With PBEsol+D3(BJ), we obtain for magnesium indium selenide (P-42m) an atomic volume of 26.4 Å3/atom.
Calculations on europium oxybromide (P4/nmm) (uniaxial [001] strain of +0.8%) with rev-vdW-DF2 yield an atomic volume of 20.4 Å3/atom. Measurements on unstrained EuOBr (P4/nmm) find a volume of 20.57 Å³/atom (diffraction).
With DFT (r2SCAN), we obtain for Nb6V (R-3) an atomic volume of 17.4 Å3/atom.
With DFT (r2SCAN), we obtain for Hg2PdTi (P4/mmm) (remark: not the ground state) an atomic volume of 18.6 Å3/atom.